First-principles data

At the TM level, Ga incorporated on the Sb sublattice in Hf2GeSb in R3m (1 out of 13) shows a DOS within ~0.4 eV of EF of 0.547 states/eV per atom. According to hybrid DFT (HSE06), NaLi2Sc6Nb3N12 in Fmm2 has a formation energy of -1.51 eV per atom. According to hybrid DFT (HSE06), a neutral vacant N site (next to 4 Hf and 2 Y) in Y2HfN3 in I4/mmm (30-atom supercell, referenced to the pure elements) (remark: doubtful: it includes the strain energy of another functional's geometry) has an energy of formation of 3.62 eV. According to PET-OMAD-S (machine-learned potential), neutral interstitial Cu in Co2AgCu2Al5 in Cm (30-atom supercell, referenced to the pure elements) has an energy of formation of -0.12 eV. At the PBEsol+SOC level, the (101) tetragonal U3Si surface (slab thickness = 4.8 Å) shows a work function φ of 3.75 eV. At the hybrid DFT (HSE06) level, a neutral vanadium-on-Ac antisite defect in AcZn2VN4 in I-42m (supercell of 32 atoms) shows a computed largest energy gap near the Fermi level of 2.150 eV, a computed E_LUMO − E_HOMO of 2.150 eV, a total spin magnetic moment of the cell of 2 Bohr magnetons and a maximum local spin moment of 1.792 Bohr magnetons. According to TASK, a sheet of Ga2TeSe in Pnma (number of layers: 2) has an electron affinity (EA) of 3.23 eV. At the hybrid DFT (HSE06) level, Ge incorporated on the Zn sublattice in wurtzite ZnSe in P6_3mc (1 out of 18) shows a computed largest energy gap near the Fermi level of 1.442 eV and a computed E_LUMO − E_HOMO of 1.442 eV. Measurements on undoped ZnSe (wurtzite, P63mc) find a band gap of 2.8 eV (0 K, direct). According to PBEsol+DMFT, WMn2Si in Cmmm has a largest lasting magnetic moment of any d shell in the paramagnetic regime of 0.137 Bohr magnetons, a largest equal-time local magnetic moment of any d shell of 1.809 Bohr magnetons and an effective mass enhancement of 1.255. At the DFT (r2SCAN) level, a neutral Te-on-S antisite defect (site 3 of 4) in Pt5S4Se3Te3 in P3m1 (supercell of 45 atoms) shows a DOS within ~0.4 eV of EF of 0.254 states/eV per atom. At the r2SCAN+rVV10 level, the (001) Ni2AlP surface in P2_1/c (slab thickness = 7.8 Å) shows a work function φ of 4.74 eV. At the DFT (r2SCAN) level, Ru3Co in P6_3/mmc shows an average volume per atom of 12.7 A^3/atom. According to DFT (r2SCAN), the (11-20) Cd2Zn2S3Te surface in R3m (slab thickness = 10.1 Å) has an E_surf of 0.19 J/m². At the TPSSh level, a neutral I vacancy (site 2 of 2) in ThOI2 in R3m (28-atom cell) (remark: doubtful) shows a total spin magnetic moment of the cell of 1 Bohr magnetons. According to DFT (r2SCAN), a neutral Mo-on-Al antisite (14-fold site) in V2Mo2Al3 in R-3m (28-atom cell) has a DOS within ~0.4 eV of EF of 0.632 states/eV per atom. At the DFT (r2SCAN) level, the (100) RhCu5 surface in Cmmm (slab thickness = 5.5 Å) shows an E_surf of 1.93 J/m². At the hybrid DFT (HSE06) level, Al incorporated on the In sublattice in Ag2InGaTe4 in I-42m (1 out of 4) shows a computed largest energy gap near the Fermi level of 0.708 eV and a computed E_LUMO − E_HOMO of 0.708 eV. Experiment gives AgGa0.5In0.5Te2 (alloy, I-42d) a band gap of 1.16 eV (film, 295 K, optical absorption edge). At the AM05 level, Si incorporated on the Al sublattice (next to 3 Sb and 1 Se) in Al5Sb3Se3 in Pmm2 (Si doping level: 5%) shows a computed largest energy gap near the Fermi level of 0.825 eV and a computed E_LUMO − E_HOMO of 0.000 eV. According to r2SCAN+D3(BJ), Cd incorporated on the In sublattice (11-fold site) in Cu2In3 in P-3m1 (1 out of 18) has a DOS within ~0.4 eV of EF of 0.321 states/eV per atom. At the PET-MAD-S 1.6 (machine-learned potential) level, the (100) surface of BZrN2Cl in I-4m2 (3.9 Å film) shows an E_surf of 0.33 J/m². According to DFT (r2SCAN), the (110) Sc2RuNi surface in P4/mmm (slab thickness = 11.2 Å) has a work function φ of 3.94 eV. According to HISS, a sheet of ZnTe in R-3m (1L nanosheet) has a computed band gap of 2.21 eV. Experimentally, bulk ZnTe (phase not stated) has a band gap of 2.26 eV (300 K, direct; zincblende and wurtzite not distinguished). According to rSCAN, V substituting for Mg in orthorhombic MgGeN2 in Pna21 (1 in 8) has a total spin magnetic moment of the cell of 3 Bohr magnetons and a maximum local spin moment of 2.482 Bohr magnetons. According to hybrid DFT (HSE06), the (11-20) Ir3Co surface in P-6m2 (slab thickness = 8.1 Å) has a computed band gap of 0.00 eV. According to DFT-PBEsol, TaRh in P4/nmm has a DOS within ~0.2 eV of EF of 0.858 states/eV per atom. According to DFT-PBEsol, Ni incorporated on the Ag sublattice in CuAl2-type AgIn2 (1 out of 8) has a ΔE_sub of -0.15 eV. At the DFT-PBEsol level, the (110) surface of Ca2Au3Al4Si2 in Cmmm (4.1 Å film) shows a computed band gap of 0.00 eV. According to DFT (r2SCAN), NbW3Mo in Fmm2 has a cell length a of 3.181 Å, a unit-cell parameter b of 4.504 Å, a unit cell dimension c of 22.61 Å, a density of 15.18 g/cm³, a mean NN distance of 2.732 Å and a shortest interatomic distance d_min of 2.722 Å. At the hybrid DFT (HSE06) level, the (100) La5PSb4 surface in I4/mmm (slab thickness = 9.0 Å) shows a computed band gap of 0.18 eV. At the DFT-PBEsol level, Nb4SiC2 in Cmcm shows a DOS within ~0.4 eV of EF of 0.407 states/eV per atom. According to r2SCAN+SOC, Ta2InSe2S2 in Imm2 has a DOS within ~0.2 eV of EF of 0.359 states/eV per atom. According to HSE12s, SrAg2Al2 in P4/nmm has a DOS within ~0.2 eV of EF of 0.428 states/eV per atom.